Computed values

MS0 gives InNb3 in No. 223 (P = 3 GPa) an average volume per atom of 18 Å3/atom. Experiment gives InNb3 (Pm-3n) at ambient pressure a volume of 18.64 Å³/atom (diffraction).
r2SCAN-L predicts that PbHgCa2 in No. 225 has an average volume per atom of 29 Å3/atom.
PBEsol gives HfSH2 in R3m an average volume per atom of 11 Å3/atom.
HSE06+D3(BJ) predicts that Pt5S3Se5Te2 in No. 156 (-2% isotropic strain within the (0001) plane) (remark: doubtful: it relaxed to a cell whose proportions differ from the given one's by over 8%) has an average volume per atom of 19 Å3/atom.
HSE06 predicts that BiAgF4 in No. 141 (+2.4% isotropic strain within the (001) plane) has an average volume per atom of 16 Å3/atom.
r2SCAN gives Bi2BeCs4 in No. 166 an average volume per atom of 53 Å3/atom.
vdW-DF-C09 predicts that ordered W0.5Mo0.5O2 in No. 160 has an average volume per atom of 11 Å3/atom.
r2SCAN predicts that VTi5C3N3 in No. 156 has an average volume per atom of 10 Å3/atom.
r2SCAN predicts that NbZrSi2O7 in No. 5 (remark: doubtful: the cells may be in different spin or electronic states, so their differences needn't come from the stated change) has an average volume per atom of 12 Å3/atom.
LDA gives β-NaN3 an average volume per atom of 13 Å3/atom.
r2SCAN0 predicts that TiAg4GeS6 in No. 1 has an average volume per atom of 22 Å3/atom.
LDA predicts that Al3GaN3P in No. 8 (+1.5% isotropic strain within the (010) plane) has an average volume per atom of 13 Å3/atom.